Computed values

formula	symmetry	theory	remark	E_form [eV per atom]	expt.
AsO3Sc	R3m, no. 160	SCAN	-	-2.61	-
S3TeVW	P3m1, no. 156	r2SCAN+D3(BJ)	-	-0.78	-
Ge2TaTi	P2/m, no. 10	DFT-PBEsol	-	-0.35	-
CaIrAg	Imma	DFT-r2SCAN	-	-0.28	-
Rh4Ta3Ti	I4/mmm, no. 139	r2SCAN+rVV10	doubtful: it includes the strain energy of another functional's geometry	-0.54	-
AuBe5-type Ni5Zr	F-43m, no. 216	r2SCAN+rVV10	-	-0.30	formation enthalpy -210 kJ/mol, or -0.362 eV per atom
NbPd4Ta3	I4/mmm, no. 139	r2SCAN+D3(BJ)-ATM+SOC	-	-0.28	-
In3GaSe2S2	R3m	PET-OMat-S+D3(BJ) (machine-learned potential)	-	-0.55	-
NbTaW3	I4mm, no. 107	DFT (LDA)	-	-0.08	-
AuBa2Cu	Amm2, no. 38	PET-MAD-S 1.6 (machine-learned potential)	-	-0.42	-
Ba3HfSnPbO9	P3m1	MACE-MPA-0+D3(BJ) (machine-learned potential)	-	-2.68	-
LiNOSn	R3m, no. 160	SevenNet-l3i5 (machine-learned potential)	-	-0.88	-
In3P3S3Tl2	Pm, no. 6	PBEsol+D3(BJ)	doubtful: it includes the strain energy of another functional's geometry	-0.17	-
Zr2AgCd	P4/mmm	SOGGA	-	-0.10	-
Zr2N	P-3m1	LAK	-	-1.29	-
N5Nb2Ta2Ti	P3m1, no. 156	DFT-HSE06	doubtful: it includes the strain energy of another functional's geometry	-1.33	-